HISS gives Ag₂AuIn in P4/mmm a lowest optical phonon frequency at Γ (imaginary shown as negative) of 75.53 cm-1. DFT (PBEsol) predicts that Au₂InSn in Pm has a lowest optical phonon frequency at Γ (imaginary shown as negative) of 32.06 cm-1. r2SCAN meta-GGA predicts that ZnS in R3m (lattice parameters set to ZnSe values) has a lowest optical phonon frequency at Γ (imaginary shown as negative) of 43.57 cm-1, a mean clamped-ion dielectric constant of 5.497 and a directionally averaged long-wavelength refractive index of 2.345. When unstrained ZnS (F-43m) is measured, the refractive index is 2.34 (at 671 nm). When unstrained ZnS (phase not stated) is measured, the electronic permittivity is 5.13. r2SCAN meta-GGA gives BeZn3S4 in P-43m (-0.8% uniaxial strain along [001]) a lowest optical phonon frequency at Γ (imaginary shown as negative) of 96.86 cm-1, a mean clamped-ion dielectric constant of 5.319, a directionally averaged long-wavelength refractive index of 2.306 and a ne − no of -0.008. DFT (PBEsol) gives MgScIrCu in F-43m a lowest optical phonon frequency at Γ (imaginary shown as negative) of 112.5 cm-1, a total EPC strength λ of 0.353 and a mean free path of electrons at 300 K of 7.631 nm. HSE06 hybrid DFT gives Ca₈SnGeP₂ in I4/mmm a lowest optical phonon frequency at Γ (imaginary shown as negative) of 75.04 cm-1. SevenNet-0 (machine-learned potential) predicts that Zn₃CoN in P4/mmm (uniaxial [001] strain of +2%, laterally clamped) has a lowest optical phonon frequency at Γ (imaginary shown as negative) of -53.04 cm-1. rVV10 predicts that ZrSn₂S₃Se₃ in P3m1 (-0.75% [11-20] uniaxial strain) has a lowest optical phonon frequency at Γ (imaginary shown as negative) of 21.39 cm-1. rev-vdW-DF2 gives SrPd₂SiSb in I4mm a lowest optical phonon frequency at Γ (imaginary shown as negative) of 33.05 cm-1. r2SCAN+D3(BJ) predicts that Ba₂LaNbO₆ in C2/m has a lowest optical phonon frequency at Γ (imaginary shown as negative) of 65.36 cm-1, a mean clamped-ion dielectric constant of 4.495 and a directionally averaged long-wavelength refractive index of 2.120. PET-MAD-S 1.6+D3(BJ) (machine-learned potential) gives CdZn4Se2Te3 in R3m a lowest optical phonon frequency at Γ (imaginary shown as negative) of 28.84 cm-1. DFT (PBEsol) gives PNO in P3₂ a lowest optical phonon frequency at Γ (imaginary shown as negative) of 154.7 cm-1, a mean clamped-ion dielectric constant of 3.499, a directionally averaged long-wavelength refractive index of 1.871 and a ne − no of 0.035. DFT (PBEsol) predicts that RbNaCdSnS₄ in I-4 has a lowest optical phonon frequency at Γ (imaginary shown as negative) of 60.58 cm-1, a mean clamped-ion dielectric constant of 4.846 and a directionally averaged long-wavelength refractive index of 2.201. r2SCAN meta-GGA predicts that LiBiS₂ in R-3m has a lowest optical phonon frequency at Γ (imaginary shown as negative) of -91.81 cm-1, a mean clamped-ion dielectric constant of 6.526, a directionally averaged long-wavelength refractive index of 2.554 and a ne − no of -0.853. r2SCAN meta-GGA predicts that Ca₃MgF₈ in Immm has a lowest optical phonon frequency at Γ (imaginary shown as negative) of 40.44 cm-1, a mean clamped-ion dielectric constant of 2.021 and a directionally averaged long-wavelength refractive index of 1.422. DFT (PBEsol) gives CaSiN₂ in I-42d a lowest optical phonon frequency at Γ (imaginary shown as negative) of 157.4 cm-1, a mean clamped-ion dielectric constant of 5.074, a directionally averaged long-wavelength refractive index of 2.253 and a ne − no of -0.034.